Calculations on AlFeMn14 in #38 with GGA-PBEsol (remark: doubtful) yield a density of states within about 0.4 eV of the Fermi level of 1.359 states/eV per atom, a spin polarisation near the Fermi level of 0.89 % and a largest spin moment on one atom of 0.776 μB.
Calculations on InGaAl4Sb2As4 in C2/m with r²SCAN yield a density of states within about 0.4 eV of the Fermi level of 0.389 states/eV per atom.
With GGA-PBEsol, we obtain for Mn3Cu2IrSi6 in C2/m a density of states within about 0.4 eV of the Fermi level of 0.533 states/eV per atom, a shear modulus (Hill average) of 63.70 GPa, a Young's modulus (Hill average) of 173.8 GPa, a Poisson's ratio (Hill average) of 0.364, a longitudinal speed of sound in a polycrystal of 6.161 km/s and a transverse speed of sound in a polycrystal of 2.845 km/s.
Calculations on Nb4TiC3 in P63/mmc (at 16 GPa) with GAM yield a density of states within about 0.4 eV of the Fermi level of 0.657 states/eV per atom.
Calculations on Al9Mn3Y in #12 with GGA-PBEsol yield a density of states within about 0.4 eV of the Fermi level of 0.577 states/eV per atom.
Calculations on L12 Ni3Ge in Pm-3m with GGA-PBEsol yield a density of states within about 0.4 eV of the Fermi level of 0.678 states/eV per atom.
Calculations on Fe7Pd9 in I4/mmm with r²SCAN (remark: not the ground state) yield a density of states within about 0.4 eV of the Fermi level of 0.944 states/eV per atom, a spin polarisation near the Fermi level of -17.72 % and a largest spin moment on one atom of 3.428 μB.
Calculations on GaB5P6 in #156 (biaxially strained by -1.5% in the (10-10) plane) with HSE yield a density of states within about 0.4 eV of the Fermi level of 0.043 states/eV per atom.
With LAK, we obtain for Ni2RhCr in #22 a density of states within about 0.4 eV of the Fermi level of 0.978 states/eV per atom, a spin polarisation near the Fermi level of -27.28 % and a largest spin moment on one atom of 3.049 μB.
Calculations on Ir3CuAl4 in I4/mmm (I4/mmm order with 42% unlike pairs) with TASK yield a density of states within about 0.4 eV of the Fermi level of 0.221 states/eV per atom.
Calculations on V15Ta in Cmmm with r²SCAN yield a density of states within about 0.4 eV of the Fermi level of 1.568 states/eV per atom.
With rVV10, we obtain for SnCd3F2 in #63 (at p = 1 GPa) a density of states within about 0.4 eV of the Fermi level of 0.214 states/eV per atom.
Calculations on Mo13Nb3 in #38 (at p = 10 GPa) with r²SCAN yield a density of states within about 0.4 eV of the Fermi level of 0.514 states/eV per atom.
With r2SCAN+D3(BJ), we obtain for WVS3Se in #156 (at p = 8 GPa) a density of states within about 0.4 eV of the Fermi level of 0.193 states/eV per atom, a spin polarisation near the Fermi level of -49.19 % and a largest spin moment on one atom of 0.845 μB.
With optB88-vdW, we obtain for Ag2RbCsBr6 in #119 a density of states within about 0.4 eV of the Fermi level of 0.298 states/eV per atom.
With AM05, we obtain for Sn2InCu9 in #187 a density of states within about 0.4 eV of the Fermi level of 0.343 states/eV per atom.
With GGA-PBEsol, we obtain for Co3Mn2Si in #194 a density of states within about 0.4 eV of the Fermi level of 1.223 states/eV per atom, a spin polarisation near the Fermi level of -21.66 %, a shear modulus (Hill average) of 74.97 GPa, a Young's modulus (Hill average) of 196.6 GPa, an elastic constant C11 of 282.6 GPa and an elastic constant C12 of 142.4 GPa.
With r2SCAN+D3(BJ), we obtain for C10H4Bi2S2 in #14 (biaxially strained by +2% in the (001) plane) a density of states within about 0.4 eV of the Fermi level of 0.092 states/eV per atom, an energy relative to the unstrained cell of 2.059 meV/atom and a mean in-plane stress, positive in tension of 1.209 GPa.
Calculations on Fe6C3N2 in #166 (at p = 6 GPa) with LDA yield a density of states within about 0.4 eV of the Fermi level of 0.765 states/eV per atom.
With GGA-PBEsol, we obtain for Y2Zn17 in R-3m a density of states within about 0.4 eV of the Fermi level of 0.239 states/eV per atom.
With BEEF-vdW, we obtain for Al4OsLa in #51 a density of states within about 0.4 eV of the Fermi level of 0.428 states/eV per atom.
With TM, we obtain for PdCuNi10 in #187 a density of states within about 0.4 eV of the Fermi level of 1.468 states/eV per atom, a spin polarisation near the Fermi level of -71.69 % and a largest spin moment on one atom of 0.738 μB.
With GGA-PBEsol, we obtain for Ni9ScY2 in #166 (at p = 3 GPa) a density of states within about 0.4 eV of the Fermi level of 0.982 states/eV per atom, a spin polarisation near the Fermi level of -2.36 % and a largest spin moment on one atom of 0.036 μB.
Calculations on Cu4Cd3PbBi4 in P-43m with r²SCAN yield a density of states within about 0.4 eV of the Fermi level of 0.333 states/eV per atom.
With LAK, we obtain for tetragonal U3Si a density of states within about 0.4 eV of the Fermi level of 1.907 states/eV per atom.
With LDA, we obtain for PuB6 in P4/mmm a density of states within about 0.4 eV of the Fermi level of 0.848 states/eV per atom and a largest spin moment on one atom of 4.723 μB.
With optPBE-vdW, we obtain for IrU in #14 (+1.5% [010] uniaxial strain) a density of states within about 0.4 eV of the Fermi level of 2.435 states/eV per atom, a spin polarisation near the Fermi level of 44.99 % and a largest spin moment on one atom of 1.413 μB. In the lab, unstrained IrU (P21/c) shows an ordered moment of 0.6 μB (for U).
Calculations on AuAg2Pt3Mg6Ba3 in #42 (biaxially strained by -1.5% in the (010) plane) with HSE12s (remark: doubtful: the average over energy may be far from the value at the Fermi level itself, and can even change the other way) yield a density of states within about 0.4 eV of the Fermi level of 0.385 states/eV per atom.
Calculations on Sn4S2OSe3Te2 in #6 (biaxially strained by +0.8% in the (001) plane) with LDA yield a density of states within about 0.4 eV of the Fermi level of 0.243 states/eV per atom.
Calculations on ZrTa2Sr3O9 in #164 with GGA-PBEsol yield a density of states within about 0.4 eV of the Fermi level of 0.203 states/eV per atom, a shear modulus (Hill average) of 81.99 GPa, a Young's modulus (Hill average) of 214.4 GPa, an elastic constant C11 of 289.2 GPa, an elastic constant C12 of 119.6 GPa and an elastic constant C13 of 148.1 GPa.
With mBEEF, we obtain for Hf3VS4Te4 in #156 ([11-20]–[0001] shear strain: +3.6%) (remark: doubtful: the cells may differ in a second way, such as a distortion that only some of them made, so their differences needn't come from the stated change) a density of states within about 0.4 eV of the Fermi level of 0.292 states/eV per atom, a spin polarisation near the Fermi level of 28.71 % and a largest spin moment on one atom of 1.725 μB.
With LDA, we obtain for PtSiGe in #74 a density of states within about 0.4 eV of the Fermi level of 0.342 states/eV per atom.